DFT results

| Compound | Symmetry | Case | Method | Remark | Calculated electronic band gap [eV] | experimental value |
|---|---|---|---|---|---|---|
| Cs4MgAs2Cl12 | R-3m | +1% biaxial strain in the (10-10) plane, other dimensions held | PBEsol | - | 3.12 | - |
| K2NaAsCl6 | Fm-3m | at 4 GPa | GW (G0W0@PBE) | - | 4.85 | - |
| ordered LaW0.5Mo0.5N3 | Pmm2 | -2.4% uniaxial strain along [010] | PBE | - | 0.00 | - |
| Ag2InSn | P3m1 | -1% biaxial strain in the (0001) plane | PBEsol | - | 0.00 | - |
| CuPt-ordered GaP0.5As0.5 | - | +2% uniaxial strain along [11-20] | PBE0@PBE | - | 1.95 | unstrained GaP0.5As0.5 (alloy, F-43m): band gap 2.05 eV |
| ordered Sc0.5Al0.5N | R3m | +1.5% biaxial strain in the (10-10) plane, other dimensions held | PBEsol | - | 2.91 | - |
| 10H-ZnS | - | at 1.5 GPa | PBEsol0 | - | 3.89 | ZnS (cubic, F-43m) at ambient pressure: band gap 3.68 eV (298 K) |
| LaAl2ScO6 | P3m1 | - | HSEsol | - | 4.28 | - |
| wurtzite ZnTe | - | - | HSE06@PBE | - | 2.23 | ZnTe (P63mc): band gap 2.3 eV (nanostructure, micro-photoluminescence of single nanowires at room temperature) |
| Cu2NiSe3 | P-6m2 | - | rVV10 | - | 0.00 | - |
| HfZrTiN3 | P3m1 | +2.4% uniaxial strain along [11-20], other dimensions held | AM05 | - | 0.00 | - |
| cubic Cs3Sb | - | - | HSE06@PBE | - | 1.19 | band gap 1.6 eV (DO3) |
| ordered In0.5Al0.5P | P-4m2 | - | PBE0@PBE | - | 2.90 | In0.5Al0.5P (alloy, F-43m): smallest direct gap 2.61 eV (film, 6e+17 carriers per cm³, p-type cladding layer in laser structure, photoreflectance) |
| Ga3AsSb2 | I-4m2 | +1.5% biaxial strain in the (001) plane | PBEsol | - | 0.00 | - |
| Si2SbAsTe5 | P3m1 | on the lattice of Ge2SbAsTe5 | rev-vdW-DF2 | doubtful: the gap is so narrow that the bands may be crossed or inverted | 0.05 | - |
| GeSiN2O | Cm | - | HSE06@PBE | - | 4.93 | - |